First-principles data

CoNiIn2 (space group P4/mmm, #123), (110) facet, 6.5 Å film by DFT-LDA → work function 4.8 eV
lonsdaleite-type tin, (0001) facet, 3.8 Å film, hydrogen-capped by DFT (PBE) → ionization potential 4.9 eV
TaWTe4 (space group P-6m2, #187), Br_{Te} (next to 3 W), under -3% of biaxial strain in the (0001) plane, 6.25% Br by rev-vdW-DF2 → lattice constant a 3.496 Å, mean distance from the doped site to its 3 nearest neighbours 2.612 Å
WMoSe2Te2 (space group P-6m2), neutral W-on-Mo antisite, 24-atom cell, from the pure elements by optB88-vdW (remark: doubtful: it includes the strain energy of another functional's geometry) → defect formation energy 0.6 eV
In2PAs (space group P3m1, #156), (11-20) facet, 6.3 Å film by DFT (PBEsol) → surface energy 0.6 J/m²
HfPt2Se6 (space group C2/m, #12), sheet, 2 layers by DFT-LDA → ionization potential 5.5 eV
Co3NiSi8 (space group Cmmm, #65), V_{Si}^0 (next to 3 Co and 1 Ni), 24-atom cell, from the pure elements by MACE-MPA-0 (machine-learned potential) → defect formation energy 1.9 eV
TeSe (space group P2, #3) by r2SCAN+D3(BJ) → volume 31 Å³ per atom
TaNbC (space group P3m1), Pb substituting for Ta, 25% Pb by DFT (PBEsol) → lattice constant a 3.123 Å, lattice constant c 5.064 Å, mean distance from the doped site to its 3 nearest neighbours 2.560 Å, change in volume per atom 4.021 %
YSc5N6 (space group C2/m, #12) by DFT (PBEsol) (remark: doubtful: it includes the strain energy of another functional's geometry) → energy of formation -2.0 eV per atom
In3GaN4 (space group P63mc, #186), In_{Ga}^0, 32-atom cell by DFT-LDA → mean outward shift of the defect site's first shell of neighbours 0.145 Å, largest shift of a host atom 0.155 Å
cubic lithium iodide, (001) facet, 11.8 Å film by LAK (remark: doubtful: it includes the strain energy of another functional's geometry) → surface energy 0.1 J/m²
In3PAs2 (space group Imm2, #44), (010) facet, 6.3 Å film by HSE06 hybrid DFT → calculated band gap 1.1 eV [experiment: bulk In3PAs2 (alloy, F-43m): band gap 0.7 eV (0 K, transmission edge and photoluminescence)]
PtNiGe2 (space group Pmc21, #26), (010) facet, 18.2 Å film by DFT (PBEsol) → work function 4.7 eV
CdI2-type hafnium diselenide, sheet, 3 layers by HSE06@PBE → ionization potential 5.9 eV
SrCaHf2O4F4 (space group Pm, #6) by DFT (PBE) → energy of formation -3.6 eV per atom
ZrO2 (space group P42/nmc), (100) surface, 7.2 Å film by PBE0@PBE → ionization potential 7.4 eV
KLaSn2O6 (space group P4/mmm, #123) by DFT (PBE) → volume 14 Å³ per atom
Nb2CN (space group R-3m, #166), (11-20) facet, 4.7 Å film by r2SCAN meta-GGA → work function 3.9 eV
TiHfCN (space group P4/mmm, #123), V_{Ti}^0, 32-atom cell by SCAN → density of states within about 0.4 eV of the Fermi level 0.212 states/eV per atom
BiSbSe2Te (space group R3m), sheet, 1 layer by HSE06@PBE → calculated band gap 1.4 eV [experiment: bulk BiSbSe2Te (phase not stated): band gap 0.3 eV (single crystal, approximate, bulk gap of topological insulator)]
antimony tribromide (space group C2/m, #12), sheet, 1 layer by RPBE+D3 → electron affinity 3.8 eV
rock-salt TiC (space group Fm-3m), Ta substituting for Ti, 1 in 16 by AM05 → density of states within about 0.4 eV of the Fermi level 0.174 states/eV per atom
sinoite (disilicon dinitride oxide), (010) facet, 5.5 Å film by DFT (PBEsol) (remark: doubtful: it includes the strain energy of another functional's geometry) → surface energy 2.1 J/m²
SrHfSb2Te2 (space group P4mm, #99), Hf_{Sb}^0, 24-atom cell by r2SCAN meta-GGA → calculated gap between filled and empty levels 0.000 eV
TaNbCN (space group R3m), Sb substituting for Nb, 1 in 7 by LAK → density of states within about 0.4 eV of the Fermi level 0.279 states/eV per atom
NbAsP (space group C2/m, #12), (100) facet, 8.0 Å film by DFT (PBE) → work function 4.5 eV
Mg3Sn, (0001) film, about 13 Å thick, with Zn for the outermost Mg by PW91 → density of states within about 0.2 eV of the Fermi level 0.363 states/eV per atom
CdZn5O6 (space group P3m1, #156), Ag_{Zn} (site 2 of 5), 1 in 20 by DFT (PBEsol) (remark: doubtful) → net spin moment of the cell 0.368 μB, largest spin moment on one atom 0.130 μB
Cd2Al4S7O (space group R3m, #160) by MACE-MPA-0 (machine-learned potential) → volume 18 Å³ per atom
InGaAl2N4 (space group Cm, #8), (010) facet, 4.9 Å film by DFT (PBE) → electron affinity 4.3 eV
MgCu2-type ZrZn2, Ag_{Zn}, 1 in 16 by r2SCAN meta-GGA → lattice constant a 7.367 Å, mean distance from the doped site to its 6 nearest neighbours 2.629 Å, change in volume per atom 1.007 %